Simulation summary

CaRuNiO₆ (space group P312), in the unit cell of BaRuNiO₆ by r²SCAN → minimum optical phonon frequency ω_min at the Γ point (imaginary modes negative) -139.8 cm-1
Sn₂GeSi (space group R3m) by r²SCAN → a 4.292 Å, c lattice constant 21.02 Å, density ρ 5.024 g/cm^3, mean nearest-neighbour distance 2.617 Å, shortest Si nearest-neighbour distance 2.606 Å, longest center-to-vertex distance in the Si coordination polyhedron 2.619 Å
SrMg₆In₂ (space group P4/mmm) by PBEsol → B0 38 GPa
Ir₂Au (space group I4/mmm) by PBEsol (remark: without LO-TO splitting) → highest-frequency Γ mode without LO–TO splitting 197 cm-1
Sr₂RuCuSi₂ (space group P4̄m2) by PBEsol → B0 30 GPa
L12 ZrRh₃, ε_biax = +3.6% in the (111) plane, all other strains zero by r²SCAN-L → DOS near EF (about ±0.2 eV) 1.001 states/eV per atom, mean magnitude of the group velocity on the Fermi surface 3.937 10⁵ m/s, strain energy per atom 56.44 meV/atom, average in-plane stress (σxx + σyy)/2 (tensile > 0) 15.04 GPa
Eu₂BiSb₂ (space group Immm) by PBEsol+SOC → magnetic moment 2.71 μB per atom
hexagonal gadox (space group P3̄m1) by PBEsol+U → largest atomic spin magnetic moment 6.851 μB; vs experimental value: ordered moment 6.78 μB (powder, for Gd, 1.8 K, magnetisation plateau above 12 T)
hcp palladium (space group P6₃/mmc) by PBEsol → B0 205 GPa; vs experimental value: Pd (Fm-3m): bulk modulus 195 GPa (corrected for zero-point effects)
Re₂SSe₃ (space group P3̄m1) by r²SCAN (remark: doubtful: it includes the strain energy of another functional's geometry) → E_f -0.10 eV/atom
MoVSi₂ (space group P2/m) by PET-OMAD-S (machine-learned potential) → volume 13.3 Å³/atom
MgTaNi2 (space group Fm-3m) by BEEF-vdW → volume 14.3 Å³/atom
Cd2Si2P3Bi (space group C2) by r²SCAN → minimum optical phonon frequency ω_min at the Γ point (imaginary modes negative) 49.02 cm-1
Sc₂RuZn₂ (space group I4/mmm) by r²SCAN → a 3.248 Å, c lattice constant 16.01 Å, density ρ 6.327 g/cm^3, mean nearest-neighbour distance 2.698 Å
Be₄IrGa (space group F4̄3m) by PET-OMAD-S (machine-learned potential) → B0 169 GPa
MgPb₂SnS₄ (space group P2/m), +2.4% strain applied along the [100] axis by HISS → computed lowest direct bandgap 0.309 eV
indium orthotantalate (space group I4₁/a) by GW (G0W0@HSE06) → computed lowest direct bandgap 4.568 eV
Sr₄SbBiO (space group I4mm) by r²SCAN → harmonic mean of the directional hole effective masses 0.292 m_e
MgRuO₄ (space group Pnc2), +0.8% (001) biaxial strain by r²SCAN-L → DOS near EF (about ±0.4 eV) 0.660 states/eV per atom, strain energy per atom 0.836 meV/atom, average in-plane stress (σxx + σyy)/2 (tensile > 0) 1.807 GPa
ZnHfN2 (space group R-3m) by LDA → harmonic mean of the directional hole effective masses 0.589 m_e
Zr2NiGe (space group P21/m) by HSE06 (remark: without LO-TO splitting) → highest-frequency Γ mode without LO–TO splitting 244 cm-1
Mg₃ZnO₄ (space group Pm3̄m), external pressure of 20 GPa by PBEsol → minimum optical phonon frequency ω_min at the Γ point (imaginary modes negative) 196.7 cm-1, Tr(κL)/3 at room temperature 51.46 W/(m K), direction-averaged lattice contribution to the thermal conductivity at room temperature with every element isotopically pure 55.81 W/(m K)
CaMgPH (space group R3̄m), +1% (112̄0) biaxial strain by r²SCAN (remark: without LO-TO splitting) → highest-frequency Γ mode without LO–TO splitting 1167 cm-1
Cd₂HgSnS₄ (space group Pmm2) by r²SCAN (remark: doubtful) → electron band mass 0.53 m_e